Computed values

Compound; Symmetry; System; Functional; Remark; Highest phonon wavenumber at q = 0 (without LO–TO splitting) [1/cm]; observed
trigonal SnO2; P3_221, trigonal; on the lattice of TiO2; DFT (PBEsol); without LO-TO splitting; 793; unstrained SnO2 (rutile, P42/mnm): highest zone-centre phonon = 779.5 cm⁻¹ (powder, 80 K, Raman spectroscopy)
rhombohedral Li2TaNbO6; R3, rhombohedral; at 4 GPa; DFT (PBEsol); without LO-TO splitting; 904; -
CGeSi14; P-4m2; -; PET-OMat-S (machine-learned potential); without LO-TO splitting; 612; -
KMgAs; P4/nmm; +3% biaxial strain in the (100) plane, other dimensions held; PET-OMAD-S (machine-learned potential); without LO-TO splitting; 281; -
orthorhombic SnSiO4; Cmmm, orthorhombic; +0.5% uniaxial strain along [001]; DFT (PBE); without LO-TO splitting; 800; -
cubic Ti3AlN; Pm-3m, cubic; at 1.5 GPa; DFT-LDA; without LO-TO splitting; 681; -
hexagonal MgZn; P-6m2, hexagonal; -0.75% biaxial strain in the (0001) plane; DFT (PBEsol); without LO-TO splitting; 305; -
L10 NiFe; P4/mmm, tetragonal; +0.5% biaxial strain in the (001) plane; CHGNet 0.3.0 (machine-learned potential); without LO-TO splitting; 155; -